Calculated properties

formula & symmetry & case & theory & remark & result & measured \\
\hline
GeSi7 & R3m & -1.5% uniaxial strain along [0001] & DFT (PBEsol) & - & hole effective mass mh* harmonically averaged over directions 0.212 m0; strain energy 2.522 meV atom⁻¹; tension-positive uniaxial stress -2.617 GPa & - \\
rhombohedral CdSnS2 & R3m & - & rev-vdW-DF2 & - & hole effective mass mh* harmonically averaged over directions 0.849 m0 & - \\
Hf3ZrO8 & P2/m & at 3 GPa & LAK & - & hole effective mass mh* harmonically averaged over directions 1.952 m0 & - \\
otavite (cadmium carbonate) & R-3c & - & r²SCAN+rVV10 & - & hole effective mass mh* harmonically averaged over directions 1.776 m0 & - \\
monoclinic MgCd3ZnTe5 & Cm & biaxially strained by +2% in the (001) plane & DFT-LDA & - & hole effective mass mh* harmonically averaged over directions 0.169 m0 & - \\
orthorhombic MgZn2Se3 & Imm2 & uniaxial [001] strain of +4.5% & r2SCAN meta-GGA & - & hole effective mass mh* harmonically averaged over directions 0.365 m0; strain energy 6.738 meV atom⁻¹; tension-positive uniaxial stress 2.161 GPa & - \\
2H-tungsten disulfide & - & biaxially strained by +3% in the (0001) plane & GFN1-xTB (tight binding) & - & hole effective mass mh* harmonically averaged over directions 0.566 m0; strain energy 21.59 meV atom⁻¹; direction-averaged in-plane stress σip (positive for tension) 6.448 GPa & WS2 (single layer, P63/mmc): hole mass 0.4 m_e (monolayer, film, 110 K, ARPES) \\
Si2GeO6 & C2 & - & RPBE & doubtful & hole effective mass mh* harmonically averaged over directions 3.506 m0 & - \\
orthorhombic zirconium titanate & Cmmm & biaxially strained by +1% in the (001) plane & r2SCAN meta-GGA & - & hole effective mass mh* harmonically averaged over directions 2.096 m0 & - \\
monoclinic InGaAlP3 & Cm & - & DFT (PBEsol) & - & hole effective mass mh* harmonically averaged over directions 0.253 m0; Voigt–Reuss–Hill shear modulus 42.56 GPa; E_VRH 108.2 GPa; ν_VRH 0.271; HV (empirical estimate) 6.426 GPa & - \\
HfZrO4 & Pc & +3% biaxial strain in the (001) plane & DFT (PBE) & - & hole effective mass mh* harmonically averaged over directions 2.362 m0; strain energy 23.53 meV atom⁻¹; direction-averaged in-plane stress σip (positive for tension) 10.43 GPa & - \\
orthorhombic Pb2HfTiS6 & Pmm2 & at 2 GPa & DFT (PBE) & doubtful & hole effective mass mh* harmonically averaged over directions 0.646 m0 & - \\
orthorhombic Pb2SSe & Pmm2 & - & DFT (PBE) & doubtful & hole effective mass mh* harmonically averaged over directions 0.131 m0 & - \\
cubic cesium lead bromide & - & - & DFT-LDA & - & hole effective mass mh* harmonically averaged over directions 0.142 m0 & CsPbBr3 (Pnma): hole mass 0.24 m_e (single crystal, angle-resolved photoelectron spectroscopy) \\
rhombohedral ScInN2 & R-3m & uniaxial [0001] strain of +1.6% & DFT (PBEsol) & - & hole effective mass mh* harmonically averaged over directions 0.409 m0; strain energy 2.903 meV atom⁻¹; tension-positive uniaxial stress 5.074 GPa & - \\
orthorhombic Hf3SiO8 & Immm & biaxially strained by -2.25% in the (100) plane & LAK & - & hole effective mass mh* harmonically averaged over directions 1.703 m0; strain energy 16.50 meV atom⁻¹; direction-averaged in-plane stress σip (positive for tension) -10.12 GPa & - \\
tetragonal Cd2TeS & P-4m2 & - & PW91 & - & hole effective mass mh* harmonically averaged over directions 0.150 m0 & - \\
alpha-quartz GeO2 & P3221 & - & r2SCAN meta-GGA & doubtful & hole effective mass mh* harmonically averaged over directions 5.001 m0 & - \\
tetragonal Pb2TiZrO6 & P4/mmm & - & DFT (PBEsol) & - & hole effective mass mh* harmonically averaged over directions 0.439 m0 & - \\
PbAl2TiO6 & I-42m & - & AM05 & doubtful & hole effective mass mh* harmonically averaged over directions 0.841 m0 & - \\
Ge3Si3N8 & R3 & -1.5% biaxial strain in the (0001) plane & DFT (PBE) & doubtful & hole effective mass mh* harmonically averaged over directions 1.301 m0 & - \\
tetragonal KLaZr2O6 & I-42m & biaxially strained by +2.4% in the (001) plane, cell otherwise fixed & r²SCAN+rVV10 & - & hole effective mass mh* harmonically averaged over directions 1.406 m0 & - \\
rhombohedral In2GaAlO6 & R3 & - & DFT (PBE) & doubtful & hole effective mass mh* harmonically averaged over directions 1.895 m0 & - \\
Mo2S3Se & - & two-dimensional (2D) nanosheet & DFT (PBEsol) & - & hole effective mass mh* harmonically averaged over directions 0.598 m0 & - \\